First-principles data

* Mo2S3Se in P3m1, #156, uniaxial strain ∥ [0001]: -1%: GFN1-xTB (tight binding) (remark: doubtful: it relaxed to a cell whose proportions differ from the given one's by over 8%) calculated band gap 0.73 eV [observed: Mo2S3Se (alloy, P63/mmc): optical gap 1.79 eV (1 layer, photoluminescence)]
* AgCrTe2 in R3m, #160, ε_biax = +2% in the (0001) plane: r2SCAN+rVV10 largest spin moment on one atom 3.232 μB, energy relative to the unstrained cell 4.771 meV/atom, mean in-plane stress, positive in tension 1.396 GPa
* ZrSn2S6, two-dimensional structure: DFT (PBEsol) hole mass (harmonic mean over directions) 0.330 m_e
* rutile germanium oxide in P42/mnm, #136, ε_biax = -1.5% in the (001) plane: r2SCAN meta-GGA calculated smallest direct gap 2.571 eV [observed: unstrained GeO2 (rutile, P42/mnm): band gap 4.68 eV (10 K, optical absorption)]
* NaCl-type strontium selenide, uniaxial strain ∥ [001]: -2.4%: revPBE (remark: doubtful) mean electron mass 0.39 electron masses
* CaLaAuSi3 in Amm2, #38: r2SCAN meta-GGA (remark: doubtful) density of states within about 0.4 eV of the Fermi level 0.353 states/eV per atom
* cubic PbTiO3 in Pm-3m: DFT (PBE) lowest optical phonon at the zone centre (negative if imaginary) -183.5 cm⁻¹
* PtAl3 in C2/m, #12: DFT (PBEsol) volume 15.2 Å³ per atom
* HfVSi in F-43m, #216: PET-OMat-S (machine-learned potential) lowest optical phonon at the zone centre (negative if imaginary) 153.3 cm⁻¹
* ZrTi9Ge6 in Amm2, #38, 6 GPa: r2SCAN meta-GGA longest distance from Ge to its first shell of neighbours 3.049 Å, change in volume -3.912 %
* CsHgSb in P63/mmc, #194: PBEsol0 (remark: doubtful: the step to a band edge, which was taken from another method's bands, may not hold here) calculated band gap 0.68 eV
* Sr2HfPbO6 in P4/mmm, #123: r2SCAN meta-GGA (remark: doubtful) hole mass (harmonic mean over directions) 0.568 m_e